DFT results

r2SCAN+rVV10 with HSE06 band edges predicts that cubic rubidium chloride (100) with a cubic magnesium ditelluride (100) overlayer has a barrier height for holes going from MgTe2 to RbCl of 2.59 eV and a barrier height for electrons going from RbCl to MgTe2 of -1.96 eV.

r2SCAN+rVV10 predicts that rhombohedral bismuth(0001) on top of anti-K2NiF4-type Ca4P2O(101) (remark: this method failed a lab check: work of separation) has a work of separation W_sep of 0.658 J/m^2.

HSE06 + spin-orbit coupling predicts that In0.5Ga0.5As0.5Sb0.5/In0.3125Al0.5Ga0.1875As, strained to InP (001) has a barrier height for electrons going from In0.5Ga0.5As0.5Sb0.5 to In0.3125Al0.5Ga0.1875As of 0.237 eV, a barrier height for holes going from In0.5Ga0.5As0.5Sb0.5 to In0.3125Al0.5Ga0.1875As of 0.752 eV, a calculated E_g(In0.5Ga0.5As0.5Sb0.5) of 0.409 eV and a calculated E_g(In0.3125Al0.5Ga0.1875As) of 1.40 eV.

r2SCAN+rVV10 gives rhombohedral Ca2Pt3O8(0001) on top of rhombohedral molybdenum disulfide (0001) a work of separation W_sep of 0.513 J/m^2, a shortest interatomic distance across the interface of 2.98 Å and an interface dipole of -1.18 eV.

r2SCAN+rVV10 with HSE06 band edges gives a film of monoclinic CuAl(10-1) on rhombohedral aluminum fluoride (0001) (remark: this method failed a lab check: a barrier's change between two metals on one substrate) an electron barrier height of 3.36 eV and a hole barrier height of 7.38 eV.

r2SCAN+rVV10 gives CrB-type nickel monoboride (010) on top of orthorhombic Sr3Sn2O7(100) (remark: this method failed a lab check: work of separation) a work of separation W_sep of 0.914 J/m^2.

DFT-r2SCAN gives the (110) face of aluminum oxyfluoride (AlOF) (Pnma) a surface energy σ of 1.3 J/m^2.

a dielectric-dependent hybrid + spin-orbit coupling predicts that LaInO3/SrHfO3 on BaSn0.5Ti0.5O3(001) has a barrier height for holes going from LaInO3 to SrHfO3 of 0.660 eV, a calculated E_g(LaInO3) of 4.87 eV and a calculated E_g(SrHfO3) of 6.41 eV.

r2SCAN+rVV10 with HSE06 band edges gives cubic calcium telluride (100) with a t-HfO2(001) overlayer a barrier height for holes going from HfO2 to CaTe of -3.97 eV and a barrier height for electrons going from CaTe to HfO2 of 0.307 eV.

r2SCAN+rVV10 predicts that t-ZrO2(001) on top of B1 lithium fluoride (100), coincidence cell 2 has a work of separation W_sep of 0.538 J/m^2, a shortest interatomic distance across the interface of 1.89 Å and an interface dipole of 1.01 eV.

r2SCAN+rVV10 with HSE06 band edges predicts that tetragonal AlInAs2(100) [zincblende (110)] with a titanium dioxide (110) (P42/mnm) overlayer has a barrier height for holes going from TiO2 to AlInAs2 of -2.48 eV and a barrier height for electrons going from AlInAs2 to TiO2 of -0.507 eV.

r2SCAN+rVV10 gives rhombohedral ZnPdF6(0001) on top of rhombohedral iridium trifluoride (0001), coincidence cell 2 a shortest interatomic distance across the interface of 1.97 Å.

r2SCAN+rVV10 gives hexagonal molybdenum ditelluride (0001) on top of trigonal zirconium disulfide (0001) a work of separation W_sep of 0.342 J/m^2, a shortest interatomic distance across the interface of 3.72 Å and an interface dipole of -0.706 eV.

r2SCAN+rVV10 predicts that Ag(111) on VC(110) (rock salt structure) has a work of separation W_sep of 2.45 J/m^2, a work of adhesion (capped at twice the metal surface energy) of 2.45 J/m^2, a wetting angle θ of 12.7 deg and an interfacial distance of 2.08 Å.

r2SCAN+rVV10 gives hexagonal zinc(0001) on top of rhombohedral NaRhO2(0001) a shortest interatomic distance across the interface of 2.90 Å and an interface dipole of 2.50 eV.

r2SCAN+rVV10 gives calcium(111) on top of titanium nitride (001) a work of separation W_sep of 1.14 J/m^2, a work of adhesion (capped at twice the metal surface energy) of 1.12 J/m^2, a wetting angle θ of 0 deg and an interfacial distance of 2.46 Å.

r2SCAN+rVV10 predicts that cobalt aluminide (110) on top of lanthanum aluminate (10−14) (remark: this method failed a lab check: a work of adhesion's change between two substrates) has a work of separation W_sep of 1.41 J/m^2, a work of adhesion (capped at twice the metal surface energy) of 1.41 J/m^2 and a wetting angle θ of 118 deg.

DFT-r2SCAN predicts that a strontium gate electrode on hafnium silicate (remark: a learned potential made the glass; this method failed a lab check: effective work function on HfO₂) has an effective work function of 3.63 eV.

r2SCAN+rVV10 with HSE06 band edges gives Im-3m Li(110) on R-3m B6As(10-11) (remark: this method failed a lab check: a barrier's change between two metals on one substrate) an electron barrier height of 0.792 eV and a hole barrier height of 2.60 eV.

r2SCAN+rVV10 predicts that sodium trihydrogen selenite (NaH3Se2O6) (P21/c) has a G of 16 GPa and a Young's modulus of elasticity of 41 GPa.

r2SCAN+rVV10 with HSE06 band edges predicts that α-CaF2(110) with a cubic barium telluride (100) overlayer has a barrier height for holes going from BaTe to CaF2 of 5.27 eV and a barrier height for electrons going from CaF2 to BaTe of -2.18 eV.

r2SCAN+rVV10 predicts that P63/mmc Hf(10-10) on Im-3m Ra(100) has a work of separation W_sep of 1.61 J/m^2, a shortest interatomic distance across the interface of 3.34 Å and a work function of Hf minus that of Ra of 1.68 eV.

a dielectric-dependent hybrid + spin-orbit coupling gives β-Al0.5Ga1.5O3/β-Al1.5Ga0.5O3, strained to β-Al0.5Ga1.5O3 (010) a barrier height for electrons going from β-Al0.5Ga1.5O3 to β-Al1.5Ga0.5O3 of 1.01 eV, a calculated E_g(β-Al0.5Ga1.5O3) of 5.58 eV and a calculated E_g(β-Al1.5Ga0.5O3) of 6.78 eV.

r2SCAN+rVV10 gives SrPd2P2 (I4/mmm) a W_ad on sapphire(0001) (r²SCAN+rVV10) of 1.31 J/m^2, an interfacial energy with sapphire(0001) (r2SCAN+rVV10) of 1.78 J/m^2 and a r2SCAN+rVV10 ratio of work of adhesion on sapphire(0001) to work of cohesion of 0.68.

r2SCAN+rVV10 with HSE06 band edges predicts that a film of trigonal Ni2In3(01-11) on cubic germanium(100) (remark: this method failed a lab check: a barrier's change between two metals on one substrate) has an electron barrier height of 0.716 eV and a hole barrier height of -0.0452 eV.

r2SCAN+rVV10 with HSE06 band edges predicts that cubic silicon(110) with an orthorhombic BaSiN2(010) overlayer has a barrier height for holes going from BaSiN2 to Si of -0.0694 eV and a barrier height for electrons going from Si to BaSiN2 of 2.95 eV.

r2SCAN+rVV10 predicts that face-centered cubic aluminum(110) on top of B3 beryllium telluride (110) (remark: this method failed a lab check: work of separation) has a work of separation W_sep of 0.640 J/m^2.

r2SCAN+rVV10 with HSE06 band edges predicts that tetragonal barium calcium tungstate (112) with a cubic cesium bromide (110) overlayer has a barrier height for holes going from CsBr to Ba2CaWO6 of -0.406 eV and a barrier height for electrons going from Ba2CaWO6 to CsBr of 0.915 eV.

r2SCAN with HSE06 band edges gives a zirconium/gallium antimonide (100) Schottky contact (remark: this method failed a lab check: a barrier's change between two contacts on one III–V crystal; this method failed a lab check: a barrier's change between two nitrides or other such compounds on Si or Ge) an electron barrier height of 0.322 eV and a hole barrier height of 0.216 eV.

DFT-r2SCAN predicts that a potassium/germanium(100) Schottky contact has a specific interface energy γ_i of -0.107 J/m^2.

r2SCAN+rVV10 gives tetragonal titanium trialuminide (112) on top of fcc nickel(100), coincidence cell 3 a work of separation W_sep of 4.46 J/m^2, a shortest interatomic distance across the interface of 2.28 Å and a work function of TiAl3 minus that of Ni of -0.854 eV.

DFT-r2SCAN predicts that lanthanum disilicide (LaSi2) (P6/mmm) has a calculated E_g of 0.0 eV. When LaSi2 (I41/amd) is measured, the band gap is 0 eV (a metal, no gap).